AlF7Zr (P21/c) was studied in r²SCAN, where its ΔEf equals -3.96 eV/atom. Ga8O28PbTi7 (P1) was studied in HSE, where its ΔEf equals -2.40 eV/atom. Within r2SCAN+rVV10, K2ZnTe2 (P42/mcm) is found to have a ΔEf of -1.00 eV/atom. CoSn-type PbRh was studied in r²SCAN, where its ΔEf equals -0.15 eV/atom. Experiment gives it a formation enthalpy of -33 kJ/mol, or -0.171 eV/atom (high-temperature direct synthesis calorimetry).